Simulation summary

According to rVV10, monoclinic IO₂F [Cc, monoclinic] (+3% biaxial strain parallel to (010), zero out-of-plane strain) has an average nearest-neighbor distance of 1.877 Å, a minimum first-shell distance around O of 1.790 Å and a first-shell O bond distance (max.) of 1.879 Å.

According to PET-MAD-S 1.6 (machine-learned potential), CaZnSn [P63mc] has an atomic volume of 24 Å³ per atom. In the lab, CaZnSn (P63mc) shows a volume of 23.86 Å³/atom (diffraction).

At the vdW-DF2 level, Sr2CuIrIn4 [Amm2] shows an atomic volume of 27 Å³ per atom.

At the DFT-HSE06 level, rhombohedral Rb₂AuI [R3m, rhombohedral] shows a calculated direct band gap of 3.523 eV.

According to DFT-HSE06, high-pressure clinoenstatite (MgSiO₃) (pressure: 4 GPa) has a wavenumber of the lowest-lying optical phonon at the Brillouin zone centre (negative if imaginary) of 170.8 cm⁻¹.

According to BEEF-vdW, hexagonal MoNi₂ [P6/mmm, hexagonal] has an atomic volume of 12 Å³ per atom.

At the rVV10 level, trigonal ordered W₀.₅Mo₀.₅Se₁.₅Te₀.₅ [P3m1, trigonal] shows a formation enthalpy of -0.4 eV per atom.

At the DFT-PBEsol level, Al4NP2As [Pmm2] (remark: without LO-TO splitting) shows a maximum zone-center phonon frequency (no LO-TO splitting) of 514 cm⁻¹.

According to HSE06+D3(BJ), 4H-SnS₂ (uniaxial strain ε = -3.6% along [112̄0]) has a calculated bandgap of 1.9 eV. Experiment gives unstrained SnS2 (4-layer polytype, P63mc) a band gap of 2.22 eV (optical absorption).

At the DFT (LDA) level, Ta3Te [Pm-3n] shows a wavenumber of the lowest-lying optical phonon at the Brillouin zone centre (negative if imaginary) of 91.83 cm⁻¹.

According to DFT-HSE06, orthorhombic ordered In₀.₈Al₀.₂As₀.₄Sb₀.₆ [Imm2, orthorhombic] (remark: doubtful: it includes the strain energy of another functional's geometry) has a formation enthalpy of -0.3 eV per atom.

At the DFT-HSE06 level, orthorhombic Mn₄Zn₃GaSi₄ [Amm2, orthorhombic] (same cell size and shape as Mn₄Zn₃GaGe₄) shows a calculated bandgap of 0.0 eV.

At the SevenNet-l3i5 (machine-learned potential) level, monoclinic SnPb₂O₆ [C2/m, monoclinic] shows a formation enthalpy of -1.1 eV per atom.

At the DFT-PBEsol level, CsNaO2Cl [Cm] shows a formation enthalpy of -1.2 eV per atom.

According to DFT-PBEsol, trigonal CsScMnCl₆ [P312, trigonal] has a C44 of 6.34 GPa, a highest spin moment of any atom of 4.432 μB, a polycrystalline Poisson's ratio ν (Hill average) of 0.326, a longitudinal wave velocity of the polycrystalline aggregate of 3.176 km s⁻¹, a transverse wave speed cT in a polycrystalline solid of 1.613 km s⁻¹ and an elastic Debye temperature θD of 171.0 K.

According to HSE03, orthorhombic MnAu₅ [Cmmm, orthorhombic] has a near-Fermi-level density of states (DOS, window half-width ≈ 0.2 eV) of 0.286 states/eV per atom, a spin polarization P close to the Fermi level of -14.41 % and a highest spin moment of any atom of 4.608 μB.

At the DFT-PBEsol level, 15R-SiC [R3m] (+1.6% uniaxial strain along [11-20]) (remark: without LO-TO splitting) shows a maximum zone-center phonon frequency (no LO-TO splitting) of 917 cm⁻¹. In experiments on unstrained SiC (15R, R3m), the highest zone-centre phonon is 965 cm⁻¹ (Raman).

According to DFT-PBEsol, Sc4PSe3 [Pm-3m] (+2% biaxial strain in the (111) plane) (remark: doubtful) has a near-Fermi-level density of states (DOS, window half-width ≈ 0.2 eV) of 0.477 states/eV per atom.

At the vdW-DF3-opt2 level, Sr2Ca2SiGeO8 [C2] shows a CBM effective mass of 0.42 mₑ.

According to MACE-MPA-0 (machine-learned potential), tetragonal Nb₄GaSi [I422, tetragonal] (same cell size and shape as Zr₄GaSi) (remark: without LO-TO splitting) has a maximum zone-center phonon frequency (no LO-TO splitting) of 188 cm⁻¹.

At the DFT (LDA) level, trigonal Na₂PdC₂ [P3̄m1, trigonal] (uniaxial strain ε = -2.4% along [0001]) shows a calculated bandgap of 0.5 eV. Experiment gives unstrained Na2PdC2 (P-3m1) a smallest direct gap of 2.09 eV (powder, diffuse reflectance).

According to DFT-HSE06, Ca4PbO5 [I4/m] has a wavenumber of the lowest-lying optical phonon at the Brillouin zone centre (negative if imaginary) of -123.2 cm⁻¹.

According to DFT-HSE06, monoclinic Al₂GaB₂P₅ [Cm, monoclinic] (uniaxial strain ε = +3% along [010]) (remark: without LO-TO splitting) has a maximum zone-center phonon frequency (no LO-TO splitting) of 711 cm⁻¹.

At the DFT-PBEsol level, rhombohedral MgSc₂GeO₆ [R3, rhombohedral] shows a formation enthalpy of -2.9 eV per atom.

At the DFT-r2SCAN level, ScAl5N6 [P31m] shows an atomic volume of 11 Å³ per atom.

According to DFT-r2SCAN, cubic Ca₄Te₃O [Pm3̄m, cubic] has a direction-averaged hole mass mh (harmonic mean) of 0.689 mₑ.

According to DFT-r2SCAN, tetragonal K₂Ca₂BiAs [P4mm, tetragonal] (remark: doubtful) has a direction-averaged hole mass mh (harmonic mean) of 1.861 mₑ.

According to DFT-r2SCAN, tetragonal ordered InP₀.₅As₀.₂₅Sb₀.₂₅ [I4̄, tetragonal] (remark: without LO-TO splitting) has a maximum zone-center phonon frequency (no LO-TO splitting) of 312 cm⁻¹.

According to DFT (LDA), monoclinic Al₈CoPtNi₂ [C2/m, monoclinic] has a formation enthalpy of -0.5 eV per atom.

At the DFT-PBEsol level, orthorhombic Cs₂HgClBr₃ [Immm, orthorhombic] (-0.5% (100) biaxial strain) shows an E_strained − E_unstrained of 0.198 meV per atom and a mean in-plane normal stress in the tension-positive convention of -0.172 GPa.

At the DFT-r2SCAN level, tetragonal CaMgSb [I4/mmm, tetragonal] shows a calculated bandgap of 0.0 eV.

At the HISS+SOC level, orthorhombic ordered KLi₂P₀.₅Sb₀.₅ [Pmm2, orthorhombic] shows a calculated direct band gap of 1.556 eV, a direction-averaged hole mass mh (harmonic mean) of 0.420 mₑ, a G_Hill of 12.85 GPa, a modulus of elasticity (Hill average) of 31.95 GPa, a polycrystalline Poisson's ratio ν (Hill average) of 0.243 and a longitudinal wave velocity of the polycrystalline aggregate of 4.162 km s⁻¹.